First-principles data

Ti2Mo5 [No. 166] by DFT (PBEsol) => electronic density of states near the Fermi level (within about 0.2 eV) 0.772 states/eV per atom, GH 80.34 GPa, isotropic Young's modulus in the Voigt–Reuss–Hill (VRH) scheme 215.6 GPa, elastic tensor component C11 324.8 GPa, elastic tensor component C12 174.3 GPa, elastic tensor component C13 181.2 GPa
double perovskite Sr2CeIrO6 (010), 8.8 Å thick layer by DFT (PBEsol) => net spin moment 0.10 μ_B/atom
Fr5HF4 [I4/m], (001) surface, 12.3 Å film by HSE06 hybrid DFT => computed minimum direct band gap 3.238 eV
Cs2MgBrCl3 [Immm] by HSE06 hybrid DFT => computed band gap 5.62 eV
Ca6NiAs2 (10-10) [No. 189], 13.6 Å thick layer by r2SCAN+rVV10 (remark: doubtful: it includes the strain energy of another functional's geometry) => surface energy 0.58 J m⁻²
Ba3Mg4La (110) [No. 123], 11.7 Å thick layer by PET-OMAD-S (machine-learned potential) => surface energy 0.36 J m⁻²
La2MoO6 [I41/acd], Ni substituting for Mo, 1 in 4 by GW (G₀W₀@PBEsol) => computed widest DOS gap near the Fermi level EF 2.170 eV, computed gap between the highest occupied and lowest unoccupied levels 1.559 eV [measured: La2MoO6 (I41/acd): optical gap = 3.65 eV (at an unstated temperature, by reflection spectroscopy, on a powder)]
Mg4YPt2 (001) [No. 136], 11.1 Å thick layer by TM => electron work function 3.87 eV